Fe3Ni2 (space group Immm), (001) surface, 13.3 Å film | PBE | work function 4.41 eV
N1 Te2 Ti1 Zr1, Hf_Zr defect in a sheet, substitution level 1/7 | r2SCAN+D3(BJ) (remark: doubtful) | work function 4.51 eV
Cu2 Ni1 (space group I4/mmm), (001) slab, 21.1-Å-thick slab | PBE | work function 4.65 eV
Ca2In (space group Pnma), (010) surface, 5.3 Å film | r2SCAN | work function 2.80 eV
E-phase TiNiSi, (100) slab, 6.2-Å-thick slab | LDA | work function 4.69 eV
Hf2 N3 Ti1 (space group Immm), (001) slab, 18.7-Å-thick slab | vdW-DF2 | work function 3.30 eV
Al1 Cu1 (space group P4/mmm), (101) slab, 10.7-Å-thick slab | PBE | work function 4.42 eV
YIn3, (111) film, about 11 Å thick, with Pb for the outermost In | PBE | work function 3.68 eV
C5 Ta4 V1 (space group Immm), (010) slab, 8.8-Å-thick slab | PBE | work function 3.79 eV
Nb1 Ta1 (space group Cmmm), (010) slab, 9.3-Å-thick slab | PBEsol | work function 4.74 eV
marcasite FeTe2 (space group Pnnm), (010) surface, 15.4 Å film | PBEsol (remark: doubtful) | work function 4.77 eV
Pd1 S3 Se3 Ta2, Bi_Se defect (site 1 of 3) in a sheet, substitution level 1/9 | PBE (remark: doubtful) | work function 5.29 eV
Ag, (001) slab, 12.4-Å-thick slab | r2SCAN | work function 4.22 eV; vs expt.: work function 4.64 eV (fcc, single crystal, (001) face)
RuNiSi2 (space group Pmn21), (010) surface, 5.5 Å film | PBE | work function 4.82 eV
gamma′-TaCo₃, (111) slab, 6.2-Å-thick slab | PBE | work function 4.96 eV
N5 Nb4 Ti1 (space group I4/mmm), (110) slab, 8.8-Å-thick slab | r2SCAN | work function 2.93 eV
Pd3 Rb2 Se4 (space group Fddd), (010) slab, 5.5-Å-thick slab | PBEsol | work function 3.58 eV
rock-salt NbC, (110) slab, 11.0-Å-thick slab | PBEsol | work function 3.97 eV; vs expt.: NbC (Fm-3m): work function 4.1 eV
Cu, (111) slab, 12.4-Å-thick slab | PBE | work function 4.87 eV; vs expt.: work function 4.76 eV ((111) face, photoelectric)
Co, thin (0001)-oriented layer, thickness ≈ 8 Å, Ir substituted for the outermost Co | PBEsol | work function 5.53 eV
Ag1 Li1 (space group P6₃/mmc), (10-10) slab, 5.1-Å-thick slab | PBE | work function 3.41 eV
Co1 Cu1 Ge1 Si1 (space group Pmc2₁), (010) slab, 11.5-Å-thick slab | PBEsol | work function 4.08 eV
Fe2 Ni1, thin (10-10)-oriented layer, ~10 Å thick ({211} of the parent cubic lattice) | PBE | work function 4.22 eV
S2 Se2 Sn1 Zr1 (space group Pm), free-standing 2D crystal, 2L | LDA (remark: doubtful) | work function 6.34 eV